Calculated properties

NbSbBr [No. 156], -1% equibiaxial strain in (0001); PBE+D3(BJ); V/N: 22.7 Å3/atom
zirconium titanium nitride ZrTi₂N₃ [No. 164], under uniaxial strain of -0.75% in the [0001] direction; GGA-PBE; V/N: 10.4 Å3/atom
lead zirconium hafnium oxide Pb₃ZrHf₂O₉ [No. 65]; GGA-PBEsol; V/N: 14.0 Å3/atom
hafnium titanium niobium oxide Hf₂TiNbO₈ [No. 10]; GGA-PBE; V/N: 12.1 Å3/atom
Ge₄ScBi₃Te₁₀ [No. 6], -0.75% equibiaxial strain in (001); GGA-PBEsol; V/N: 30.3 Å3/atom
A15 V₃Pb, under uniaxial strain of -1.6% in the [111] direction; DFT-LDA; V/N: 14.8 Å3/atom; vs measured: unstrained V3Pb (Pm-3n): volume = 15.04 Å³/atom (diffraction)
bcc Fe, under uniaxial strain of -1.2% in the [001] direction; EAM (force field); V/N: 11.6 Å3/atom; vs measured: unstrained Fe (Im-3m): volume = 11.64 Å³/atom (10 K, diffraction)
VTiCN [No. 160]; GFN1-xTB (tight binding); V/N: 8.8 Å3/atom
Ge₂Bi₂STe₄ [No. 8]; DFT-LDA; V/N: 30.0 Å3/atom
TaSi₃C₄ [No. 8], +1.5% equibiaxial strain in (100); PET-OMat-S (machine-learned potential); V/N: 11.2 Å3/atom
MgZn4S5 [R3m]; GGA-PBEsol; V/N: 19.9 Å3/atom
sodium lanthanum hafnium oxide NaLaHf₂O₆ [No. 225]; PET-MAD-S 1.6 (machine-learned potential); V/N: 13.6 Å3/atom
AcN [P63mc], +0.75% biaxial strain in the (0001) plane; r2SCAN meta-GGA; V/N: 25.0 Å3/atom
lithium niobium bismuth oxide Li₂NbBiO₆ [No. 146]; CHGNet 0.3.0 (machine-learned potential); V/N: 12.8 Å3/atom
intermetallic Li₆CdIn₅ [No. 156], -0.8% equibiaxial strain in (0001); GGA-PBEsol; V/N: 18.6 Å3/atom
ordered Ta₁.₅Nb₁.₅CN₂ [No. 8]; GGA-PBEsol; V/N: 10.6 Å3/atom
ordered Ga₀.₅Al₀.₅As₀.₅Sb₀.₅ [No. 156]; PET-OMAD-S (machine-learned potential); V/N: 25.6 Å3/atom
BiSeBr [No. 62]; r2SCAN+D3(BJ); V/N: 30.0 Å3/atom
CdSnPBi [No. 160]; PBE+D3(BJ); V/N: 31.2 Å3/atom
AgGaSTe [No. 160]; GGA-PBEsol; V/N: 20.4 Å3/atom
SiAl₇ [No. 123]; r2SCAN meta-GGA; V/N: 15.6 Å3/atom
SnC3O8 [C2]; GGA-PBE; V/N: 9.9 Å3/atom
intermetallic LiRhIn₂ [No. 225]; PET-OMat-S (machine-learned potential); V/N: 17.4 Å3/atom
spinel ZnAl₂Se₄; r2SCAN meta-GGA; V/N: 21.2 Å3/atom; vs measured: ZnAl2Se4 (I-4): volume = 23.58 Å³/atom (diffraction)
intermetallic CuAl₃ [No. 123]; GGA-PBEsol; V/N: 14.8 Å3/atom
ordered GaSe₀.₆₂₅S₀.₃₇₅ [No. 156], -4.5% equibiaxial strain in (0001); MACE-MPA-0+D3(BJ) (machine-learned potential); V/N: 22.1 Å3/atom
Ga2Al2SbAs3 [Fmm2]; GFN1-xTB (tight binding); V/N: 23.9 Å3/atom
beta-Co, AFM, alternating (001) planes; GGA-PBEsol; V/N: 9.8 Å3/atom; vs measured: Co (Fm-3m): volume = 11.13 Å³/atom (291 K, diffraction)
hexagonal-diamond Ge, under uniaxial strain of +0.5% in the [112̄0] direction; GGA-PBEsol; V/N: 23.0 Å3/atom; vs measured: unstrained Ge (Fd-3m): volume = 22.64 Å³/atom (298 K, diffraction)
potassium indium sulfide KInS₂ [No. 166]; GGA-PBE; V/N: 24.7 Å3/atom; vs measured: KInS2 (C2/c): volume = 27.91 Å³/atom (diffraction)
intermetallic NaYBi₆ [No. 123]; GGA-PBEsol; V/N: 29.1 Å3/atom
indium aluminum oxide InAlO₃ [No. 155], +0.5% equibiaxial strain in (0001); revPBE+D3(BJ); V/N: 10.8 Å3/atom